In the lab, unstrained HfO2 (P21/c) shows a volume of 11.53 Å³/atom (diffraction).
Task: estimate the vdW-DF result for anatase hafnium oxide (+1% biaxial strain in the (001) plane).
Answer: atomic volume 14.7 Å^3/atom

Q: What does Stillinger-Weber (force field) give for Cd1 Hg1 Te4 Zn2 (Cm, #8) (+1% uniaxial strain along [010])?
A: The atomic volume is 31.1 Å^3/atom.

In experiments on MgAu (Pm-3m), the volume is 17.31 Å³/atom (diffraction).
Task: estimate the optB88-vdW result for CsCl-type MgAu.
Answer: atomic volume 17.9 Å^3/atom

Task: estimate the DFT-PBE result for Br1 Cl2 Cs1 Pb1 (P4/mmm, #123) (+2.4% biaxial strain in the (100) plane).
Answer: atomic volume 41.3 Å^3/atom

Q: What does DFT-PBE give for InAl3N4 (P-6m2)?
A: The atomic volume is 11.6 Å^3/atom.

Task: estimate the DFT-PBE result for La2 S6 W1 (R-3, #148) (at 4.5 GPa).
Answer: atomic volume 20.8 Å^3/atom

Measurements on CoSi2 (Fm-3m) at ambient pressure find a volume of 12.87 Å³/atom (diffraction).
Task: estimate the GFN1-xTB (tight binding) result for fluorite-type cobalt disilicide (at 10 GPa).
Answer: atomic volume 13.0 Å^3/atom

Experiment gives Ba1 Cd1 S2 (Pnma) at ambient pressure a volume of 26.38 Å³/atom (diffraction).
Task: estimate the DFT-PBE result for Ba1 Cd1 S2 (R-3m, #166) (at 6 GPa).
Answer: atomic volume 24.1 Å^3/atom

Task: estimate the MACE-MPA-0 (machine-learned potential) result for Br1 Co2 N1 (P3m1, #156).
Answer: atomic volume 13.6 Å^3/atom

Task: estimate the PET-OMat-S (machine-learned potential) result for In2Ga2AlP5 (Cm) (-1% biaxial strain in the (010) plane).
Answer: atomic volume 22.6 Å^3/atom

When Bi1 O6 Pb2 V1 (Pc) at ambient pressure is measured, the volume is 16.36 Å³/atom (diffraction).
Task: estimate the DFT-PBEsol result for Bi1 O6 Pb2 V1 (P4/mmm, #123) (at 2 GPa) (remark: not the ground state).
Answer: atomic volume 13.8 Å^3/atom

Q: What does MACE-MPA-0 (machine-learned potential) give for RuNiAl2 (P4/mmm) (at 6 GPa)?
A: The atomic volume is 12.5 Å^3/atom.

Q: What does DFT-r2SCAN give for Al1 As1 In1 Sb1 (R3m, #160)?
A: The atomic volume is 28.9 Å^3/atom.

Q: What does SevenNet-l3i5 (machine-learned potential) give for K2AgSbBr6 (Fm-3m)?
A: The atomic volume is 35.6 Å^3/atom.

Q: What does PET-MAD-S 1.6 (machine-learned potential) give for Ag2 Ni1 Sn1 (P4/nmm, #129) (+2% biaxial strain in the (110) plane)?
A: The atomic volume is 16.9 Å^3/atom.

Task: estimate the DFT (LDA) result for Bi1 Hg1 In2 Mg2 (Pm, #6).
Answer: atomic volume 23.3 Å^3/atom

Task: estimate the r²SCAN+D3(BJ) result for CsBr (P63/mmc).
Answer: atomic volume 59.5 Å^3/atom

Task: estimate the PBE+U result for Ca2 In1 O5 V1 (Ima2, #46).
Answer: atomic volume 13.6 Å^3/atom

Task: estimate the DFT-r2SCAN result for Hf1 O8 Ti1 Zr2 (Cm, #8) (-3.6% uniaxial strain along [100]).
Answer: atomic volume 13.3 Å^3/atom

Q: What does DFT-PBE give for Cr1 Nb2 P1 (C2, #5)?
A: The atomic volume is 15.1 Å^3/atom.

As measured, InNbO4 (P2/c) has a volume of 11.96 Å³/atom (diffraction).
Q: What does DFT-PBE give for indium niobate (P-4m2, #115)?
A: The atomic volume is 11.6 Å^3/atom.

Q: What does DFT-PBEsol give for HfScW2Mo2 (Imm2)?
A: The atomic volume is 17.7 Å^3/atom.

Task: estimate the PBE+D3(BJ) result for ordered W0.5Mo0.5Te2 (Pm, #6) (-1% biaxial strain in the (001) plane).
Answer: atomic volume 24.4 Å^3/atom

Task: estimate the MACE-MPA-0 (machine-learned potential) result for Pd1 Pt1 Si4 Ti2 (Pm, #6) (remark: doubtful: it relaxed to a cell whose proportions differ from the given one's by over 8%).
Answer: atomic volume 15.7 Å^3/atom